DFT results

PET-OMat-S (machine-learned potential) predicts that orthorhombic Al3P2As (Imm2, orthorhombic) (remark: without LO-TO splitting) has a highest Γ-point phonon frequency of 424 cm-1.

r2SCAN meta-GGA gives pyrite ruthenium(IV) sulfide (Pa-3, cubic) (at 6 GPa) a cell volume per atom of 14.4 Å^3/atom. In the lab, RuS2 (Pa-3) at ambient pressure shows a volume of 14.72 Å³/atom (diffraction).

r2SCAN meta-GGA gives monoclinic AlScSi2O7 (C2, monoclinic) a hole effective mass (harmonic mean over directions) of 2.503 m_0, a shear modulus (VRH average) of 81.90 GPa, a VRH Young's modulus of 213.6 GPa, a polycrystalline Poisson's ratio ν (Hill average) of 0.304 and a longitudinal acoustic velocity (polycrystalline average) of 9.150 km s⁻¹.

DFT-LDA predicts that orthorhombic VCoSe4 (Cmmm, orthorhombic) (at 2.5 GPa) has a lattice parameter along the a axis of 7.782 Å, a b lattice parameter of 7.946 Å, a c-axis lattice parameter of 3.438 Å, a theoretical density of 6.651 g/cm3, an average nearest-neighbor distance ⟨d_NN⟩ of 2.314 Å and a smallest first-neighbour distance of selenium of 2.293 Å.

DFT (PBEsol) predicts that monoclinic AgNa3H4O4 (Cm, monoclinic) (-1.5% uniaxial strain along [010]) has a longest Ag–neighbour distance in the first coordination sphere of 2.609 Å.

DFT-LDA gives AlSb (aluminium antimonide) a cell volume per atom of 28.5 Å^3/atom. Experimentally, it has a volume of 28.86 Å³/atom (diffraction).

PBE+D3(BJ) gives cubic CuSe (cupric selenide) (Fm-3m, cubic) an E_f of -0.07 eV per atom. Measurements on CuSe (P63/mmc) find a formation enthalpy of -39.5 kJ/mol (298 K).

PBE+U gives rhombohedral NiCrO3 (R-3, rhombohedral) a net magnetic moment μ of 0.80 μB per atom.

HSE06@PBE predicts that SrBiO2I (Cmcm) has a computed electronic band gap of 3.82 eV.

PET-OMat-S (machine-learned potential) gives trigonal Sn4CuPd3 (P-3m1, trigonal) (remark: without LO-TO splitting) a highest Γ-point phonon frequency of 201 cm-1.

DFT (PBEsol) gives a sheet of HfTaSe2Te2 (+2% uniaxial strain along a shortest lattice vector) an in-plane strain perpendicular to the loading direction of -0.449 %.

rev-vdW-DF2 gives trigonal AgInB2C2 (P-3m1, trigonal) a theoretical density of 6.605 g/cm3, an average nearest-neighbor distance ⟨d_NN⟩ of 2.009 Å, a lattice parameter along the a axis of 2.821 Å, a c-axis lattice parameter of 9.789 Å and a mean In-site bond distance (CN = 18) of 3.051 Å.

r2SCAN+rVV10 gives monoclinic BiMnO3 (bismuth manganese trioxide) (C2/m, monoclinic) a net magnetic moment μ of 0.00 μB per atom. As measured, BiMnO3 (perovskite) has a saturation moment per atom of 0.72 μB.

r2SCAN+D3(BJ)-ATM predicts that cubic TiSiO4 (titanium orthosilicate) (F-43m, cubic) has a lowest zone-center optical phonon frequency (negative if imaginary) of -39.25 cm-1.

DFT (PBE) predicts that rhombohedral MoZrLi2O6 (R3, rhombohedral) (at 2.5 GPa) has a cell volume per atom of 10.8 Å^3/atom.

r2SCAN+SOC predicts that rock-salt lutetium monotelluride has an electronic density of states near the Fermi level (within about 0.2 eV) of 0.488 states/eV per atom and a ⟨v_F⟩ of 8.773 10⁵ m/s.